r2SCAN+rVV10 run on KLaS2 in R-3m finished: average volume per atom = 28.7 Å3/atom [experimental value: volume = 28.79 Å³/atom (300 K, diffraction)]
r2SCAN run on Sb4AsF15 in Ama2 finished: average volume per atom = 16.6 Å3/atom
r2SCAN+rVV10 run on CsGaSbBr7 in P21/m finished: average volume per atom = 34.9 Å3/atom
r2SCAN run on Na2LuZn3Ge3 in P3m1 finished: average volume per atom = 19.8 Å3/atom
r2SCAN+rVV10 run on Tl3LaCu2Te4 in C2/m finished: average volume per atom = 31.5 Å3/atom
r2SCAN+rVV10 run on SnSb in F-43m finished: average volume per atom = 39.1 Å3/atom [experimental value: SnSb (Fm-3m): volume = 28.79 Å³/atom (diffraction)]
r2SCAN run on Na2HgF4 in Fd-3m finished: average volume per atom = 14.9 Å3/atom
HSE06 run on CsBiOSe in Cmc21 finished: average volume per atom = 31.1 Å3/atom